Calculated properties

Task: estimate the PET-MAD-S 1.6 (machine-learned potential) result for SrHfCl₂ (P-3m1, No. 164).
Answer: bulk modulus 45 GPa

Task: estimate the MACE-MPA-0 (machine-learned potential) result for LiBiPb₂O₆ (R3, No. 146).
Answer: bulk modulus 75 GPa

Task: estimate the rigid-ion Morse (force field) result for Sr₃ZrSn₂O₉ (Cmmm, No. 65).
Answer: bulk modulus 163 GPa

Q: What does PET-MAD-S 1.6 (machine-learned potential) give for Al3As2Sb (P3m1)?
A: The bulk modulus is 61 GPa.

Task: estimate the rev-vdW-DF2 result for GeSe₂ (P-3m1, No. 164).
Answer: bulk modulus 35 GPa

Task: estimate the DFT (PBE) result for Mg2ZnS3 (P3m1).
Answer: bulk modulus 60 GPa

Task: estimate the PET-OMat-S (machine-learned potential) result for ordered NiSe₀.₅Te₀.₅ (P-3m1, No. 164).
Answer: bulk modulus 101 GPa

Task: estimate the DFT (PBEsol) result for L12 Ni₃Fe (Pm-3m, No. 221).
Answer: bulk modulus 227 GPa

Q: What does DFT (PBE) give for InAlSbAs (Pmm2)?
A: The bulk modulus is 48 GPa.

Q: What does MACE-MPA-0 (machine-learned potential) give for rock-salt ScSb?
A: The bulk modulus is 66 GPa.
In the lab, ScSb (Fm-3m) shows a bulk modulus of 58 GPa (powder, synchrotron X-ray diffraction under pressure).

Q: What does DFT (PBEsol) give for CeIrAs (P6₃/mmc, No. 194)?
A: The bulk modulus is 140 GPa.

Task: estimate the DFT (PBEsol) result for fcc Pt (remark: doubtful).
Answer: bulk modulus 284 GPa
In experiments on it, the bulk modulus is 280.1 GPa (single crystal, adiabatic).

Task: estimate the MACE-MPA-0 (machine-learned potential) result for NbZrMo₂Si₈ (Amm2, No. 38) (remark: doubtful: it relaxed to a cell whose proportions differ from the given one's by over 8%).
Answer: bulk modulus 172 GPa

Task: estimate the MACE-MPA-0+D3(BJ) (machine-learned potential) result for TiSnSi₂O₈ (C2, No. 5).
Answer: bulk modulus 19 GPa

Task: estimate the PET-OMat-S (machine-learned potential) result for Co₆Ir (P-3m1, No. 164).
Answer: bulk modulus 182 GPa

Q: What does DFT (PBEsol) give for beta-HgS (on the lattice of CdS)?
A: The bulk modulus is 69 GPa.
Experiment gives HgS (P3221) a bulk modulus of 19.4 GPa (powder, high-pressure X-ray diffraction to 20 GPa).

Task: estimate the EAM (force field) result for FePd₃Co₃Al (P-4m2, No. 115).
Answer: bulk modulus 158 GPa

Q: What does MACE-MPA-0 (machine-learned potential) give for BaSr2Ru3O9 (P4/mmm)?
A: The bulk modulus is 167 GPa.

Q: What does MACE-MPA-0 (machine-learned potential) give for Cr₃WSb₄ (P2/m, No. 10) (remark: doubtful: it relaxed to a cell whose proportions differ from the given one's by over 8%)?
A: The bulk modulus is 76 GPa.

Q: What does MACE-MPA-0+D3(BJ) (machine-learned potential) give for MgCdZn2S4 (Pm)?
A: The bulk modulus is 69 GPa.

Q: What does SevenNet-l3i5 (machine-learned potential) give for NiRhAl₃ (P3m1, No. 156)?
A: The bulk modulus is 151 GPa.

Task: estimate the DFT (PBEsol) result for ordered Si₀.₅Ge₀.₅ (R-3m, No. 166) (on the lattice of SiSn).
Answer: bulk modulus 20 GPa

Q: What does r2SCAN meta-GGA give for ZrN (P6₃/mmc, No. 194)?
A: The bulk modulus is 259 GPa.
Measurements on ZrN (Fm-3m) find a bulk modulus of 248 GPa.

Task: estimate the PET-OMat-S (machine-learned potential) result for YCoGe₅ (P4/mmm, No. 123).
Answer: bulk modulus 82 GPa

Task: estimate the PET-OMat-S (machine-learned potential) result for ordered SnS₀.₂Se₀.₄Te₀.₄ (Cm, No. 8).
Answer: bulk modulus 30 GPa

Task: estimate the DFT (PBEsol) result for ordered YSc₀.₅Al₀.₅N₂ (P2/m, No. 10).
Answer: bulk modulus 189 GPa

Q: What does rigid-ion Morse (force field) give for Sn2SiGeO8 (Pmmm)?
A: The bulk modulus is 241 GPa.

Task: estimate the MACE-MPA-0 (machine-learned potential) result for Pd3Au3Sn2 (P-6m2).
Answer: bulk modulus 117 GPa

Task: estimate the SevenNet-0 (machine-learned potential) result for wurtzite MgO (P63mc) (on the lattice of ZnO).
Answer: bulk modulus 105 GPa
As measured, unstrained MgO (magnesiowustite) has a bulk modulus of 160 GPa (isothermal).

Task: estimate the DFT (PBE) result for S (P3₁21, No. 152) (remark: doubtful: it relaxed to a cell whose proportions differ from the given one's by over 8%).
Answer: bulk modulus 7 GPa
Experimentally, S (orthorhombic, Fddd) has a bulk modulus of 7.7 GPa.

Q: What does DFT-LDA give for InScNAs (P3m1, No. 156)?
A: The bulk modulus is 89 GPa.

Q: What does SevenNet-l3i5+D3(BJ) (machine-learned potential) give for Hf3ZrO8 (P1)?
A: The bulk modulus is 175 GPa.